[rev-vdW-DF2] PtPdSe4 (space group P2_1/c, #14), 1 GPa: volume per atom = 20.9 Å³ per atom
[rev-vdW-DF2] bismuth ferrite (space group P4mm, #99), +1.6% biaxial strain parallel to (001): volume per atom = 13.2 Å³ per atom [observed: unstrained BiFeO3 (R3c): volume 12.36 Å³/atom (296 K, diffraction)]